At the PBE level, alpha-moly disilicide (I4/mmm, #139) shows a density of 6.20 g/cm^3, an atomization energy per atom of 5.64 eV/atom and a Fermi-level density of states of 0.08 per eV per atom. When it is measured, the density is 6.24 g/cm³ (tetragonal, X-ray density). According to r2SCAN, Mn₂Fe₂Zn (P4/nmm, #129) has an average volume per atom of 13.0 Å³ per atom. At the HSE06 level, Cd₂F (P3̄m1, #164) shows a density of 7.31 g/cm^3 and an energy relative to competing phases of 256 meV per atom. At the r2SCAN level, rubidium tantalate (R3m, #160) shows an average volume per atom of 13.3 Å³ per atom. As measured, RbTaO3 (C2/m) has a volume of 16.53 Å³/atom (diffraction). According to PBE, KBa (Cmcm) has a density of 2.12 g/cm^3, an atomization energy per atom of 1.28 eV/atom and a Fermi-level density of states of 1.07 per eV per atom. At the r2SCAN level, NaLiGeO3 (C2) shows a net magnetic moment μ of 0.00 μB/atom. According to r2SCAN, calcite lutetium orthoborate has a net magnetic moment μ of 0.00 μB/atom. According to r2SCAN, Li₃EuMoN₄ (I222, #23) has a density of 5.01 g/cm^3, an atomization energy per atom of 4.28 eV/atom and a Fermi-level density of states of 0.25 per eV per atom. According to r2SCAN+U, Cs₄InCrCl₈ (I4/mmm, #139) has a maximum atomic magnetic moment μ_max of 3.00 μB, a magnetisation μ0M of 0.00 T and an energy of the lowest non-ferromagnetic order relative to the ferromagnetic state of -34 meV per magnetic atom. According to r2SCAN, inverse spinel nickel cobalt oxide (Imma, #74) has a calculated Eg of 0.96 eV. According to r2SCAN, As₂TeSe₂ (Cm, #8) has a net magnetic moment μ of 0.00 μB/atom. At the r2SCAN level, Cu₂CdO₂ (I4₁/amd, #141) shows an average volume per atom of 12.9 Å³ per atom. According to r2SCAN, Na2W5O16 (Fmm2) has a ΔHf of -2.28 eV/atom. At the r2SCAN level, manganese(IV) oxide (R3̄m, #166) shows a maximum atomic magnetic moment μ_max of 2.58 μB, a magnetisation μ0M of 1.06 T and an energy of the lowest non-ferromagnetic order relative to the ferromagnetic state of 0.0 meV per magnetic atom. Measurements on MnO2 (rutile, P42/mnm) find an ordered moment of 2.34 μB (for Mn, neutron scattering). At the PBE level, Ca₃Ag₂Al₇ (R3̄m, #166) shows a density of 3.54 g/cm^3, an energy relative to competing phases of -15 meV per atom, an atomization energy per atom of 3.22 eV/atom and a Fermi-level density of states of 0.42 per eV per atom. According to r2SCAN, CdAl2SeS3 (P1) has a density of 3.44 g/cm^3, an energy relative to competing phases of 3 meV per atom and an atomization energy per atom of 3.92 eV/atom. According to PBE, Lu₃O₄Br (P4/mmm, #123) has a net magnetic moment μ of 0.00 μB/atom. At the r2SCAN+rVV10 level, Ta₂BSe₂ (P3̄m1, #164) shows a ΔHf of -0.91 eV/atom. According to r2SCAN+rVV10, TlBi₂CuTe₄ (Cmc2₁, #36) has an average volume per atom of 32.0 Å³ per atom. According to r2SCAN+U, La2Be2GeO7 (P-421m) (no spin) has a ΔHf of -3.18 eV/atom. According to r2SCAN, the (110) facet of B2 LaIn has a γ_surf of 0.83 J m-2. At the r2SCAN level, Ca2SbN3 (C2/m) shows an average volume per atom of 13.4 Å³ per atom. According to PBEsol, fully quasi-harmonic, KRh₂GeP (Pnma, #62) has a PBEsol orientation-averaged coefficient of linear thermal expansion α at 300 K in the full quasiharmonic approximation of 20.7 ppm/°C. According to r2SCAN, BaLaCu₄O₈ (Cmmm, #65) (remark: the magnetic order is undecided) has a maximum atomic magnetic moment μ_max of 0.17 μB, a magnetisation μ0M of 0.06 T, an absolute spin polarisation at the Fermi level of 98 % and an energy of the lowest non-ferromagnetic order relative to the ferromagnetic state of 2 meV per magnetic atom. At the HSE06 level, MgZn(CN₂)₂ (R3̄m, #166) shows a calculated minimum direct band gap of 4.42 eV and a density of 3.25 g/cm^3. According to r2SCAN, caesium silver antimony chloride double perovskite has a calculated Eg of 1.65 eV. At the r2SCAN level, Ca₂Mg₁₅Ag₂ (R3̄m, #166) shows an average volume per atom of 23.9 Å³ per atom. According to HSE06, Ni3Fe3Se5S3 (Cm) has an Eg^HSE06 of 0.00 eV. At the r2SCAN level, Hf₃Ni₂CuGa₃ (P6̄2m, #189) shows an average volume per atom of 15.4 Å³ per atom. According to r2SCAN+U, Co₃Mn₃W₂O₁₂ (P1, #1) has a calculated minimum direct band gap of 1.91 eV. At the r2SCAN+rVV10 level, YMoI4Br2 (C2) shows a ΔHf of -1.09 eV/atom. According to PBE, Ca₂Zr₃Ni₅Sb₅ (I4̄m2, #119) has a ΔHf of -0.71 eV/atom.